Computed values

Al2Ga4PSb3As2 in P1 by HSE → formation energy -0.3 eV/atom
Ni12Pd2Ge7 in P-6 by r²SCAN → lattice constant a 10.02 Å, lattice constant c 2.959 Å
TiAgLiK2S4 in P1 by GGA-PBEsol → energy of mixing from K2Ag2TiS4 and K2Li2TiS4 in the P1 structure 2.423 meV/atom
InPd8 in I4/mmm, (110)-oriented surface, thickness t = 17.6 Å by HSE → work function 5.0 eV
InZnPtZr in F-43m by GGA-PBEsol (remark: without LO-TO splitting) → highest zone-center phonon frequency 173 cm-1
CrPd6Zn in Pmmm, Ni substituting for Pd (next to 2 Cr, 8 Pd and 2 Zn), 1 in 24 by GGA-PBEsol (remark: doubtful) → net spin moment of the cell 0.283 μB
ordered Hf0.125Ti0.875N in Cmmm, neutral Ti vacancy (VTi) (site 3 of 4), supercell of 32 atoms by r²SCAN → density of states within about 0.4 eV of the Fermi level 0.360 states/eV per atom
ordered Sn0.375Si0.625 in P3m1, neutral Sn vacancy (VSn) (next to 1 Si and 3 Sn), in the tin-rich limit, using a cell of 32 atoms by PET-OMAD-S (machine-learned potential) → formation energy 0.1 eV
In3Rh2Sc3 in P-62m, (10-10)-oriented surface, thickness t = 19.2 Å by r²SCAN+SOC (remark: doubtful) → density of states within about 0.2 eV of the Fermi level 0.559 states/eV per atom
HfZr3N2 in Cmmm by r²SCAN → lattice constant a 7.592 Å, lattice constant b 7.663 Å, lattice constant c 6.579 Å
TeSe2, neutral Se vacancy (VSe) in a sheet, supercell of 36 atoms by r²SCAN → mean outward shift of the defect site's first shell of neighbours -0.042 Å
Bi2HgSn2 in P-1 by r²SCAN → density of states within about 0.2 eV of the Fermi level 0.443 states/eV per atom
MnP-type PtGe in Pnma, (110) surface, 9.4 Å film by r²SCAN+SOC → work function 4.8 eV
V2Ti2SiC2 in C2/m by SG4 → density of states within about 0.4 eV of the Fermi level 0.635 states/eV per atom
Co7Ti4Ge6 in Im-3m, Mo substituting for Ti (MoTi), sublattice concentration 1/8 by PBEsol+DMFT → largest lasting moment of a d shell in the paramagnet 0.437 μB, largest instantaneous moment of a d shell 1.829 μB
GaPtGe in F-43m, (110)-oriented surface, thickness t = 8.4 Å by HSE → theoretical band gap 0.0 eV
Ni4Pt5MnPd4 in Amm2 by r²SCAN → density of states within about 0.4 eV of the Fermi level 0.966 states/eV per atom, spin polarisation near the Fermi level -31.38 %, largest spin moment on one atom 4.164 μB, energy of mixing from Pd2Pt3Ni2 and Pd2Mn3Ni2 in the I4mm structure -116.1 meV/atom
RuTi4 in R-3m, (10-10)-oriented surface, thickness t = 8.9 Å by HSE → work function 3.4 eV
CaAu2In2 in I4/mmm, (100) surface, 4.3 Å film by GGA-PBEsol → density of states within about 0.2 eV of the Fermi level 0.681 states/eV per atom
Ti2VCN2 in I4/mmm by HSE → density of states within about 0.4 eV of the Fermi level 0.312 states/eV per atom
CuLaCaTe3 in P21/m by HSE03 (remark: doubtful) → hole mass (harmonic mean over directions) 0.555 m_e
CoPS in Pmn21, neutral S on the P site (SP), supercell of 24 atoms by PBEsol+DMFT → largest lasting moment of a d shell in the paramagnet 0.213 μB, largest instantaneous moment of a d shell 1.312 μB
Sn2CaTe3 in P-3m1 by r²SCAN → volume 33 Å³/atom
Al8P5BiAs2 in Pm by r²SCAN → mean electron effective mass 0.28 m_e
Ni6Ti5Mg in C2/m, neutral Ti vacancy (VTi) (site 2 of 3), supercell of 24 atoms by LDA → density of states within about 0.4 eV of the Fermi level 0.999 states/eV per atom
SnTi2 in P63/mmc by PBEsol+DMFT → largest lasting moment of a d shell in the paramagnet 0.229 μB, largest instantaneous moment of a d shell 1.695 μB
InPt5 in C2/m, neutral In vacancy (VIn), in the indium-rich limit, using a cell of 36 atoms by MACE-MPA-0 (machine-learned potential) → formation energy 2.5 eV
ordered Ga0.2Al0.8As in I-4m2, (100)-oriented surface, thickness t = 4.0 Å by vdW-DF3-opt2 → electron affinity 3.9 eV
InSb5Te9 in P1 by r²SCAN+D3(BJ) → theoretical gap between filled and empty levels 0.113 eV
NiNb5, thin (010)-oriented layer, parent-cubic {110} orientation, with a thickness of about 13 Å by r²SCAN → density of states within about 0.2 eV of the Fermi level 1.139 states/eV per atom
GaLiSe2 in P-4m2 by HSE → theoretical band gap 2.3 eV; vs experiment: GaLiSe2 (Pna21): band gap = 3.66 eV (at 80 K, from the optical absorption edge, on a single crystal)
AgAu2RhSc4 in R-3m, (11-20)-oriented surface, thickness t = 4.7 Å by r²SCAN → surface energy 1.2 J/m2